At the PBE level, tetragonal HfTi<sub>3</sub> (space group P4/mmm) shows a cell parameter a of 3.002 Å and a c lattice constant of 8.296 Å. At the revPBE+D3(BJ) level, the orthorhombic As<sub>2</sub>Ga<sub>3</sub>P (100) surface (space group Imm2) (7.9 Å film) (remark: doubtful: it includes the strain energy of another functional's geometry) shows a surface energy of 1.00 J m⁻². According to r2SCAN+rVV10, a 2D sheet of 4H-lead(II) iodide (2 layers) has a cleavage energy of 0.18 J m⁻². According to LDA, BaSnS2 (space group P21/c) has a V/N of 27.2 Å³/atom. Experiment gives it a volume of 28.57 Å³/atom (diffraction). At the PBEsol level, the orthorhombic Al<sub>2</sub>As<sub>2</sub>BSb (100) surface (space group Imm2) (3.9 Å film) shows an electron affinity of 3.87 eV. At the AM05 level, the monoclinic MgO<sub>2</sub>Sn (010) surface (space group P2<sub>1</sub>/m) (3.5 Å film) shows a valence band maximum below the vacuum level of 4.43 eV. According to LAK, a neutral Hf vacancy in FeB-type HfSi (space group Pnma) (32-atom cell) has a N(E) within ~0.4 eV of E<sub>F</sub> of 0.322 states/eV per atom. At the PET-OMat-S (machine-learned potential) level, orthorhombic Hf<sub>3</sub>Ti (space group Imm2) shows an enthalpy of formation of 0.03 eV atom⁻¹. According to LDA, the orthorhombic N<sub>3</sub>TiZr<sub>2</sub> (001) surface (space group Immm) (18.9 Å film) has a N(E) within ~0.2 eV of E<sub>F</sub> of 0.467 states/eV per atom. According to PBEsol, a 2D sheet of NbS<sub>2</sub>Se<sub>2</sub>W (under +1.6% of biaxial strain in its plane) (remark: doubtful) has a vacuum work function of 5.53 eV. At the PBE level, the tetragonal CoMo (101) surface (space group P4/mmm) (17.0 Å film) shows a calculated electronic band gap of 0.00 eV. At the PBEsol level, monoclinic O<sub>5</sub>TaV (space group P2<sub>1</sub>/m) shows an enthalpy of formation of -2.61 eV atom⁻¹. At the HSE06@PBE level, SiMoN2H4 (space group Amm2) shows a calculated electronic band gap of 2.64 eV. According to HSE06, orthorhombic Al<sub>2</sub>GaInTe<sub>4</sub> (space group I222) has a calculated electronic band gap of 0.00 eV. According to r2SCAN, orthorhombic O<sub>10</sub>TiVW<sub>2</sub> (space group Pmm2) has a net spin moment of 0.05 μ_B/atom. According to r2SCAN, the trigonal tellurium (0001) surface (space group P3<sub>2</sub>21) (9.9 Å film) has a surface energy of 0.37 J m⁻². At the PBEsol level, monoclinic Al<sub>2</sub>As<sub>5</sub>GaIn<sub>2</sub> (space group Pm) shows a mass density of 4.866 g/cm^3, a mean NN distance of 2.492 Å, a cell parameter a of 7.134 Å, a unit-cell edge length b of 4.138 Å, a c lattice constant of 16.99 Å and an angle between the a and c axes of the conventional cell of 97.90 °. At the PBEsol level, a substitutional chlorine impurity at the carbon site (next to 5 Ta) in hexagonal C<sub>4</sub>NbTa<sub>3</sub> (space group P-6m2) (1 in 16) shows a N(E) within ~0.4 eV of E<sub>F</sub> of 0.384 states/eV per atom. According to PBE+D3(BJ), a substitutional arsenic impurity at the sulfur site (site 4 of 4) in hexagonal Mo<sub>3</sub>S<sub>8</sub>Ta (space group P-6m2) (1 in 24) has a substitution energy E<sub>sub</sub> of 1.94 eV. According to PBEsol, a substitutional silicon impurity at the antimony site (next to 1 Al and 3 Ga) in trigonal AlGaInSb<sub>3</sub> (space group P3m1) (1 in 12) has a cell parameter a of 4.381 Å, a c lattice constant of 10.84 Å, an average distance from the impurity site to the 4 nearest atoms of 2.456 Å and a ΔV/V (per-atom volumes) of -2.661 %. According to r2SCAN, a 2D sheet of orthorhombic AlOCl (aluminium oxychloride) (space group Pmmn) (1 layer) has a valence band maximum below the vacuum level of 8.22 eV. According to HSE06@PBE, monoclinic Br<sub>3</sub>I<sub>3</sub>Mg<sub>2</sub>Pb (space group Pm) has a calculated electronic band gap of 2.97 eV. At the LDA (VWN) level, a substitutional tin impurity at the indium site in cubic Al<sub>3</sub>InNi<sub>4</sub> (space group Im-3m) (1 in 4) shows a N(E) within ~0.4 eV of E<sub>F</sub> of 0.443 states/eV per atom. At the PBEsol+D3(BJ) level, trigonal Ca<sub>2</sub>F<sub>6</sub>Pb (space group P-3m1) (remark: doubtful: it includes the strain energy of another functional's geometry) shows an enthalpy of formation of -3.60 eV atom⁻¹.